{"compound": "ReSSe", "system": "two-dimensional structure", "method": "GGA-PBEsol", "formation energy from the elements [eV per atom]": -0.25}
{"compound": "orthorhombic Hf2ZrAl", "space_group": "Pmm2, orthorhombic", "system": "-0.8% biaxial strain parallel to (010)", "method": "GGA-PBEsol", "lattice parameter a [angstrom]": 3.071, "unit-cell parameter b [angstrom]": 4.996, "c-axis lattice parameter [angstrom]": 5.250, "mass density [g cm⁻³]": 9.797, "mean NN distance [angstrom]": 2.996, "minimum distance from Zr to its nearest neighbors [angstrom]": 3.001}
{"compound": "rhombohedral AuScF4", "space_group": "R-3m, rhombohedral", "method": "GGA-PBEsol", "volume [Å³ per atom]": 13.2}
{"compound": "K4FeNi3F12", "space_group": "Cmmm", "method": "PBE+U", "volume [Å³ per atom]": 13.8}
{"compound": "rhombohedral BiFeO3", "space_group": "R3c", "system": "at 10 GPa", "method": "HSE06 hybrid DFT", "calculated bandgap energy [eV]": 3.17}
{"compound": "HfSi2CGe2", "space_group": "P3m1", "method": "PW91", "remark": "doubtful: it includes the strain energy of another functional's geometry", "formation energy from the elements [eV per atom]": 0.19}
{"compound": "rock-salt zirconium monocarbide", "method": "GGA-PBE", "mass density [g cm⁻³]": 6.553, "mean NN distance [angstrom]": 2.356, "lattice parameter a [angstrom]": 4.712, "mean distance between the zirconium site and the 6 closest atoms [angstrom]": 2.356, "expt.": "density 6.7 g/cm³ (theoretical density), a = 4.695 Å (NaCl (B1) type)"}
{"compound": "orthorhombic GeSiO4", "space_group": "Cmmm, orthorhombic", "system": "uniaxial strain ∥ [001]: -2%", "method": "GGA-PBEsol", "calculated bandgap energy [eV]": 3.10}
{"compound": "monoclinic Sc4InAl2GaN8", "space_group": "P2/m, monoclinic", "system": "uniaxial strain ∥ [010]: +2%", "method": "PET-MAD-S 1.6+D3(BJ) (machine-learned potential)", "volume [Å³ per atom]": 10.6}
{"compound": "hexagonal WTiP2I2", "space_group": "P-6m2, hexagonal", "method": "GGA-PBE", "density of states within about 0.2 eV of the Fermi energy [states/eV per atom]": 1.338}
{"compound": "monoclinic TiTa5Ru6", "space_group": "P2/m, monoclinic", "system": "under an applied pressure of 12 GPa", "method": "r2SCAN meta-GGA", "volume [Å³ per atom]": 14.9}
{"compound": "HfTa2C3", "space_group": "P-3m1", "method": "GGA-PBEsol", "density of states within about 0.2 eV of the Fermi energy [states/eV per atom]": 0.274}
{"compound": "orthorhombic titanium orthosilicate", "space_group": "F222, orthorhombic", "method": "HSE06 hybrid DFT", "calculated bandgap energy [eV]": 5.34}
{"compound": "tetragonal Ba2TiSnO6", "space_group": "P4/mmm, tetragonal", "system": "under an applied pressure of 6 GPa", "method": "r2SCAN meta-GGA", "remark": "doubtful", "harmonic average of the effective mass of holes over crystal directions [m₀]": 1.439}
{"compound": "tetragonal InAlP2", "space_group": "P-4m2, tetragonal", "system": "uniaxial strain ∥ [001]: +1%", "method": "GGA-PBE", "calculated bandgap energy [eV]": 1.60, "expt.": "Al0.5In0.5P (alloy, F-43m): smallest direct gap 2.69 eV (film, 5 K)"}
{"compound": "tetragonal SrCaHf2O6", "space_group": "I-42m, tetragonal", "method": "r2SCAN meta-GGA", "volume [Å³ per atom]": 13.3}
{"compound": "Ga5AlP5As", "space_group": "Cm", "method": "MACE-MPA-0 (machine-learned potential)", "volume [Å³ per atom]": 21.2}
{"compound": "orthorhombic WMo3Se8", "space_group": "Pmm2, orthorhombic", "system": "-3.6% biaxial strain parallel to (010)", "method": "GFN1-xTB (tight binding)", "remark": "doubtful: it relaxed to a cell whose proportions differ from the given one's by over 8%", "calculated bandgap energy [eV]": 1.06}
{"compound": "cubic Ca2ZrTiO6", "space_group": "Fm-3m, cubic", "method": "MACE-MPA-0 (machine-learned potential)", "formation energy from the elements [eV per atom]": -3.22}
{"compound": "B2AsSb", "space_group": "P-4m2", "system": "+2% biaxial strain in the (001) plane, other dimensions held", "method": "WC", "strain-induced change in total energy [meV atom⁻¹]": 10.60, "mean in-plane normal stress in the tension-positive convention [GPa]": 5.008}
{"compound": "trigonal Cu2ZnSnO4", "space_group": "P-3m1, trigonal", "system": "-1.6% biaxial strain parallel to (0001)", "method": "rigid-ion Morse (force field)", "volume [Å³ per atom]": 12.8}
{"compound": "Hf2TiS6", "space_group": "P-3m1", "system": "+1.6% biaxial strain in the (0001) plane, other dimensions held", "method": "PBE+D3(BJ)", "remark": "doubtful", "electron effective mass m* [m₀]": 1.04}
{"compound": "orthorhombic SrPbTi2O6", "space_group": "Pmm2, orthorhombic", "system": "-1.5% biaxial strain parallel to (010)", "method": "GGA-PBE", "remark": "doubtful", "harmonic average of the effective mass of holes over crystal directions [m₀]": 0.835}
{"compound": "4H-silicon", "method": "GFN1-xTB (tight binding)", "harmonic average of the effective mass of holes over crystal directions [m₀]": 0.409, "expt.": "Si (Fd-3m): hole mass 0.49 m_e (300 K)"}
{"compound": "C", "system": "sheet, +2% uniaxial strain in its plane, at right angles to a shortest lattice vector", "method": "GGA-PBEsol", "remark": "without LO-TO splitting", "highest Γ-point phonon frequency [cm-1]": 1551}
{"compound": "rhombohedral GaAl4P5", "space_group": "R3m, rhombohedral", "method": "PET-OMat-S (machine-learned potential)", "volume [Å³ per atom]": 20.9}
{"compound": "tetragonal GeSi3", "space_group": "P-4m2, tetragonal", "method": "GGA-PBEsol", "remark": "without LO-TO splitting", "highest Γ-point phonon frequency [cm-1]": 488, "expt.": "Si0.75Ge0.25 (diamond-type random alloy, Fd-3m): highest zone-centre phonon 502 cm⁻¹ (film, 300 K, Raman scattering)"}
{"compound": "κ-AlCo3C", "space_group": "Pm-3m", "method": "GGA-PBE", "mass density [g cm⁻³]": 6.992, "mean NN distance [angstrom]": 2.011, "lattice parameter a [angstrom]": 3.714, "mean distance between the aluminum site and the 12 closest atoms [angstrom]": 2.626}
{"compound": "B-type yttrium(III) oxide", "method": "PBE0@PBE", "calculated bandgap energy [eV]": 6.50, "expt.": "Y2O3 (Ia-3): band gap 5.6 eV (approximate value)"}
{"compound": "cuprous iodide", "system": "two-dimensional structure, uniaxial ΔL/L0 = +3% along the in-plane direction orthogonal to a shortest lattice vector", "method": "GGA-PBE", "strain-induced change in total energy [meV atom⁻¹]": 2.741, "2D uniaxial stress σ (positive in tension) [N/m]": 0.755}
{"compound": "Cd2HgTe3", "space_group": "I-4m2", "method": "PET-OMat-S+D3(BJ) (machine-learned potential)", "C44 [GPa]": 15.68, "Poisson's ratio (Voigt–Reuss–Hill average)": 0.378, "longitudinal wave velocity of the polycrystalline aggregate [km/s]": 2.829, "aggregate shear-wave velocity VS [km/s]": 1.251, "Debye temperature from elastic constants [K]": 128.7}
{"compound": "rhombohedral MgZnGe2O6", "space_group": "R3, rhombohedral", "method": "r2SCAN meta-GGA", "Debye temperature from elastic constants [K]": 617.2}